With DFT (PBEsol), we obtain for hexagonal Ti$_2$Sc$_3$Sb$_3$ (space group P6$_3$/mcm) an average volume per atom of 20.3 Å³/atom.

With r2SCAN meta-GGA, we obtain for hexagonal AgSrAs (space group P-6m2) an average volume per atom of 25.3 Å³/atom. As measured, AgSrAs (P63/mmc) has a volume of 24.55 Å³/atom (diffraction).

With r2SCAN meta-GGA, we obtain for monoclinic Rb$_4$C$_5$O$_{10}$ (space group P2/m) an average volume per atom of 16.8 Å³/atom.

Calculations on Y2Pt3Si5 (space group Ibam) with r2SCAN meta-GGA yield a calculated density of 8.84 g/cm^3, an E$_{hull}$ (compound itself excluded from the hull) of -18 meV atom⁻¹, a cohesive energy of 5.89 eV/atom and a DOS(E$_F$) of 0.23 per eV per atom.

With r2SCAN meta-GGA, we obtain for Mn4SnSb3 (space group P-6m2) a ΔH$_f$ of -0.18 eV/atom.

Calculations on rhombohedral WNbC (space group R3m) with r2SCAN meta-GGA yield a calculated density of 12.09 g/cm^3, an E$_{hull}$ (compound itself excluded from the hull) of 232 meV atom⁻¹, a cohesive energy of 7.55 eV/atom and a DOS(E$_F$) of 0.55 per eV per atom.

Calculations on monoclinic ZnLa$_2$Rb$_2$Te$_5$ (space group C2/m) with r2SCAN+rVV10 yield an average volume per atom of 38.6 Å³/atom.

Calculations on hexagonal iron(III) fluoride (FeF$_3$) (space group P6$_3$22) with PBE0 yield an E$_g$^PBE0 of 6.06 eV.

With r2SCAN meta-GGA, we obtain for cubic IrFe$_4$MnHf$_2$ (space group Fd-3m) a ΔH$_f$ of -0.16 eV/atom.

Calculations on CoIr2S4 (space group Fd-3m) with r2SCAN meta-GGA yield a calculated density of 7.86 g/cm^3, an E$_{hull}$ (compound itself excluded from the hull) of -5 meV atom⁻¹ and a cohesive energy of 4.91 eV/atom.

Calculations on hexagonal PtMnY (space group P6$_3$/mmc) with r2SCAN meta-GGA yield a calculated density of 9.14 g/cm^3, an E$_{hull}$ (compound itself excluded from the hull) of 133 meV atom⁻¹, a cohesive energy of 5.12 eV/atom and a DOS(E$_F$) of 0.56 per eV per atom.

With r2SCAN+U, we obtain for triclinic V$_3$KO$_6$ (space group P1) an average volume per atom of 14.3 Å³/atom.

Calculations on tetragonal FeSr$_2$LiN$_2$ (space group P4$_2$/mnm) (compare: mixture) with DFT (PBEsol) yield a PBEsol band gap of 0.17 eV.

With r2SCANh, we obtain for O'3-NaNiO2 (space group C2/m) a r²SCANh bandgap E$_g$ of 1.57 eV and an E$_g$,dir − E$_g$ (r2SCANh) of 0.31 eV.

With r2SCAN+U, we obtain for Li4Ni3Fe4O11 (space group Imm2) an average volume per atom of 8.8 Å³/atom.

With DFT (PBE), we obtain for tetragonal IrRu$_3$Si$_2$ (space group P4/mmm) a compression modulus of 277 GPa.

Calculations on tetragonal cesium perrhenate (CsReO$_4$) (space group I4$_1$/a) with DFT (PBE) yield an average volume per atom of 23.0 Å³/atom.

Calculations on tetragonal Ru$_2$LaP$_2$ (space group I4/mmm) with DFT (PBEsol) yield an average volume per atom of 17.1 Å³/atom.

Calculations on orthorhombic WYC$_2$ (space group Pnma) with DFT (PBE) yield a net spin moment of 0.00 Bohr magnetons per atom.

With HSE06 hybrid DFT, we obtain for delta-uranium(VI) oxide a computed lowest direct bandgap of 3.60 eV. Experimentally, UO3 (P21) has a band gap of 2.17 eV (experimental value quoted from Idriss).

With r2SCAN meta-GGA, we obtain for cubic CmFe$_4$P$_{12}$ (space group Im-3) a ΔH$_f$ of -0.54 eV/atom.

Calculations on orthorhombic lithium iron silicate (Li$_2$FeSiO$_4$) (space group Imma) with r2SCAN+U yield a ΔH$_f$ of -2.44 eV/atom.

With HSE06 hybrid DFT, we obtain for Mn2VO6 (space group P42/mnm) a HSE06 band gap of 1.23 eV.

With r2SCAN+rVV10, we obtain for tetragonal MnBeSiTe$_4$ (space group I-4) a compression modulus of 35 GPa.